r2SCAN+rVV10 run on alpha-PbO (P4/nmm), neutral O vacancy finished: change of the net moment by a vacancy = 0.00 μB
HSE06 with spin-orbit coupling where it matters, averaged at 300 K, over all directions run on cubic PtGeTe (P2₁3) finished: mean hole mass in HSE06 = 0.22 mₑ
HSE06, as a correction to r2SCAN+U+rVV10 run on (110)-oriented schafarzikite-type NiSb₂O₄ surface finished: ionisation energy by HSE06 = 6.97 eV, electron affinity by HSE06 at the most stable face = 4.05 eV
r2SCAN+rVV10 run on monoclinic YAsTe₃ (P2₁/m) finished: calculated band gap = 0.58 eV
r2SCAN+rVV10 run on (102)-oriented tetragonal Cu₂MgSiTe₄ surface (I4̄2m) finished: semilocal ionisation energy = 5.08 eV, semilocal electron affinity = 4.06 eV
r²SCAN run on (110)-oriented tetragonal CrGeO₄ surface (I4₁md) finished: surface energy = 1.29 J/m2
HSEsol run on tetragonal Ba₁₆Hf₃Ti₁₂SiO₄₈ (I4mm) finished: calculated band gap = 3.45 eV
HSE06 run on orthorhombic Zn₂NCl (Pna2₁) finished: calculated least direct gap = 3.61 eV; vs expt.: band gap 3.21 eV
HSE06 run on tetragonal Cu₂InGaS₄ (I4̄) finished: calculated band gap = 1.71 eV
r2SCANh run on Ba16Mn7CrO32 (C2/m) finished: calculated band gap = 1.47 eV
r²SCAN run on (210)-oriented cubic HoIn surface (Pm3̄m) finished: work function = 3.51 eV
r²SCAN run on (001)-oriented monoclinic FeCo₆Ga₃ surface (P2₁/m) finished: surface energy = 2.04 J/m2